Computed values

| crystal | symmetry | case | theory | remark | result | lab value |
|---|---|---|---|---|---|---|
| cubic TiMo$_4$In | F$\bar{4}$3m, No. 216 | - | MS-B86bl | - | cell volume per atom 17.2 Å3/atom | - |
| tetragonal Sr$_2$Mn$_2$OSe$_2$F$_2$ | I4/mmm, No. 139 | spins ferromagnetic | r2SCAN | - | max. atomic spin moment m$_s$ 4.447 μ_B | - |
| Sr3Lu2O5Te | P4/mmm | - | r2SCAN | - | cell volume per atom 19.0 Å3/atom | - |
| MgVF5 | C2/c | on the lattice of MgInF5 | PBEsol+DMFT | - | largest persistent d-electron local moment in the paramagnet 1.967 μ_B; largest instantaneous d-electron local moment 2.070 μ_B | - |
| monoclinic NiZn$_{13}$ | C2/m, No. 12 | - | MACE-MPA-0 (machine-learned potential) | without LO-TO splitting | highest-frequency Γ mode without LO–TO splitting 206 cm⁻¹ | - |
| SrAg6As2 | P4/mmm | - | PET-MAD-S 1.6 (machine-learned potential) | - | lowest optical phonon frequency at Γ (imaginary shown as negative) 59.59 cm⁻¹ | - |
| orthorhombic MnFe$_{14}$Si | Cmmm, No. 65 | - | SOGGA | - | net magnetic moment μ 1.84 μB/atom | - |
| tetragonal SrSnO3 | I4/mcm | -3.6% uniaxial strain along [110] | rigid-ion Morse (force field) | - | cell volume per atom 13.1 Å3/atom | unstrained SrSnO3 (Pnma): volume = 13.13 Å³/atom (diffraction) |
| trirutile Cr$_2$TeO$_6$ | - | no spin | PBEsol | - | ΔE vs. ferromagnetic start 563.1 meV per Cr atom | - |
| Ga2SeS | R3m | +2% biaxial strain in the (0001) plane, other dimensions held | r2SCAN+D3(BJ) | - | avg. NN distance r$_{NN}$ 2.412 Å; smallest first-neighbour distance of sulfur 2.379 Å; maximum distance from S to its first-shell neighbors 2.379 Å | - |
| rhombohedral PbIn$_2$SnO$_6$ | R$\bar{3}$, No. 148 | - | HSE06 | - | theoretical minimum vertical band gap 3.156 eV | - |
| Ba4Ge3O10 | I4/mmm | - | r2SCAN | - | theoretical minimum vertical band gap 1.275 eV | - |